Compound	Space group	Case	Theory	Volume [Å³/atom]	experiment
A15 Cr₃Pt	-	-	r²SCAN	12.4	volume = 13.03 Å³/atom (diffraction)
Ga₄BAs₅	I-4m2, No. 119	-2% uniaxial strain parallel to [100]	GGA-PBEsol	20.4	-
titanium carbide Ti₄C	I4₁/amd, No. 141	-	HSE06	14.2	-
magnesium lead tin selenide Mg₂PbSnSe₄	P2/m, No. 10	-	PET-MAD-S 1.6 (machine-learned potential)	24.5	-
sodium aluminum gallium sulfide Na₂AlGaS₄	I-42m, No. 121	-	r2SCAN-L	19.6	-
ScAu2Sb	P4/mmm	-	PET-OMAD-S (machine-learned potential)	19.1	-
C2H3AgClN	P21/m	at 3 GPa	HSE06+D3(BJ)	11.6	-
Mg3Hg5S5Te3	P3m1	-	PET-OMat-S (machine-learned potential)	29.1	-
In₄TeSe₂S	Cm, No. 8	-	SevenNet-0+D3(BJ) (machine-learned potential)	29.8	-
ST12 Si	-	-	GGA-PBEsol	17.8	Si (Fd-3m): volume = 20.02 Å³/atom (diffraction)
niobium hafnium tantalum carbide NbHfTaC₃	Imm2, No. 44	-	r²SCAN	11.6	-
Mg3HgO4	P-6m2	-	BEEF-vdW	13.6	-
Hf₂SiGeO₈	I-4m2, No. 119	-	r2SCAN-L	11.2	-
MgGa2Se2Te2	C2	+1% biaxial strain in the (100) plane	GGA-PBEsol	28.5	-
InGaAl₄P₂As₄	Cm, No. 8	-	PET-OMat-S (machine-learned potential)	23.5	-
barium indium gallium oxide Ba₆InGaO₁₀	I-42m, No. 121	(001)-plane biaxial strain: +1.5%	r²SCAN	18.0	-